{"compound": "NbS2", "system": "free-standing 2D crystal, isotropic in-plane strain of +2%", "method": "PBE", "remark": "doubtful: it includes the strain energy of another functional's geometry", "strain energy Es [meV per atom]": -5.759}
{"compound": "Se4SnV", "system": "free-standing 2D crystal, isotropic in-plane strain of -0.75%", "method": "optB86b-vdW", "work function Φ [eV]": 5.60}
{"compound": "InAlS3", "space_group": "P63/mmc", "method": "SevenNet-l3i5 (machine-learned potential)", "remark": "without LO-TO splitting", "highest Γ-point phonon frequency [1/cm]": 423}
{"compound": "IrO2", "space_group": "Fm-3m", "system": "on the lattice of HfO2", "method": "revPBE", "near-Fermi-level density of states (DOS, window half-width ≈ 0.2 eV) [states/eV per atom]": 0.471, "Fermi-surface average of vF [10⁵ m/s]": 4.656, "maximum local spin moment [μB]": 0.000}
{"compound": "Cl4Zr", "space_group": "P2/c, No. 13", "method": "HSE06@PBE", "computed Eg^dir [eV]": 5.216}
{"compound": "SiTeZr", "space_group": "P4/nmm, No. 129", "method": "PBEsol", "mean atomic volume [Å3/atom]": 20.8, "measured": "volume = 21.58 Å³/atom (diffraction)"}
{"compound": "PdIr", "space_group": "R-3m", "system": "-1.2% biaxial strain in the (0001) plane", "method": "PBEsol", "perpendicular strain ε⊥ along the (0001) normal [%]": 0.846}
{"compound": "Al4BInN6", "space_group": "Cm, No. 8", "system": "3 GPa", "method": "PBE", "unit-cell edge length a [Å]": 11.40, "length of lattice vector b [Å]": 3.111, "c [Å]": 7.363, "crystal density [g/cm^3]": 4.181, "average distance from each atom to its closest neighbor [Å]": 1.806, "avg. NN distance at the In site (4 neighbors) [Å]": 2.096}
{"compound": "AgZr", "space_group": "P4/nmm, No. 129", "system": "in the TiAg lattice", "method": "PBEsol", "lowest optical-branch frequency at the BZ center (negative for an imaginary mode) [1/cm]": 118.4}
{"compound": "CrN6Nb3Ti2", "space_group": "P3m1, No. 156", "method": "PBEsol", "net spin moment [μB/atom]": 0.18}
{"compound": "Cd7S4Te4Zn", "space_group": "R3m, No. 160", "method": "PET-OMat-S (machine-learned potential)", "mean atomic volume [Å3/atom]": 30.2}
{"compound": "GeMg2O6Ti", "space_group": "R3, No. 146", "system": "under biaxial strain of -1% in the (0001) plane", "method": "PET-OMAD-S (machine-learned potential)", "strain energy Es [meV per atom]": 2.460, "mean in-plane stress σ∥ (positive = tensile) [GPa]": -3.995}